Calculated properties

Within r2SCAN+rVV10, Sr<sub>2</sub>Ag<sub>4</sub>BiSb<sub>3</sub> (P-4m2) is found to have a mean interband ε″ (800–2500 nm) of 12.
CuFeCrO<sub>4</sub> (P4<sub>1</sub>22) was studied in r2SCAN+U, where its CBM effective mass equals 4.50 m0.
Within HSE06, KCeCl<sub>5</sub> (C2/c) is found to have a computed VBM–CBM gap of 2.90 eV.
Within r2SCAN, TaMn<sub>2</sub>Pt<sub>8</sub> (C2/m) is found to have an average Bader volume per Ta atom of 11.5 Å3, an average Bader volume per Mn atom of 10.1 Å3 and an average Bader volume per Pt atom of 17.0 Å3.
Within r2SCAN+rVV10, Sr<sub>2</sub>Rh<sub>3</sub>AgBi<sub>4</sub> (P-4m2) is found to have an ε′(633 nm) of -3.5 and an absorptive part ε<sub>2</sub> of the complex permittivity for 633 nm light of 9.6.
barium triselenide (P-42<sub>1</sub>m) was studied in r2SCAN + SOC, where its r2SCAN-calculated gap including spin-orbit effects equals 1.29 eV. Experiment gives it a band gap of 1.6 eV (powder, optical absorption edge).
Rb<sub>2</sub>UAs<sub>2</sub>S<sub>6</sub> (C2/m) was studied in r2SCAN+rVV10, where its CBM effective mass equals 32.00 m0.
Within r2SCAN+rVV10, C<sub>11</sub>H<sub>12</sub>N<sub>2</sub>O<sub>3</sub>S (P-1) is found to have an E(VB) − E(VB−1) of 0.10 eV.
Within r2SCAN+rVV10, RhSCl (P3m1) is found to have an ab-plane effective electron mass of 1.4 m0 and an effective electron mass in the c direction of 1.4 m0.
Within r2SCAN+U, Ag<sub>2</sub>PdCr<sub>2</sub>O<sub>6</sub> (C2/m) is found to have an average Bader volume per Ag atom of 22.3 Å3, an average Bader volume per Pd atom of 11.0 Å3, an average Bader volume per Cr atom of 7.7 Å3 and an average Bader volume per O atom of 12.1 Å3.
Mg<sub>5</sub>MnSe<sub>6</sub> (C2/m) was studied in r2SCAN, where its average Bader volume per Mg atom equals 6.1 Å3, its average Bader volume per Mn atom equals 12.5 Å3 and its average Bader volume per Se atom equals 33.7 Å3.
Within r2SCAN, Ba<sub>7</sub>In<sub>4</sub> (P-6m2) is found to have an average Bader volume per Ba atom of 38.5 Å3 and an average Bader volume per In atom of 57.6 Å3.
the Sm-Au-Al compound SmAu3Al7 (R-3c) was studied in r2SCAN, where its bulk modulus equals 112 GPa.
Within r2SCAN, BaPt<sub>3</sub>Ge<sub>3</sub> (Pm-3n) is found to have an average QTAIM charge of Ba of 1.44 e, an average QTAIM charge of Pt of -1.00 e and an average QTAIM charge of Ge of 0.52 e.
Within r2SCAN, SrYZn<sub>10</sub> (Pmmm) is found to have a stiffness matrix element C<sub>44</sub> of 36.5 GPa, a stiffness matrix element C<sub>55</sub> of 56.5 GPa and a stiffness matrix element C<sub>66</sub> of 57.8 GPa.
Within r2SCAN, CrPd<sub>9</sub>Al<sub>2</sub> (P4/mmm) is found to have a formation energy of -0.46 eV per atom.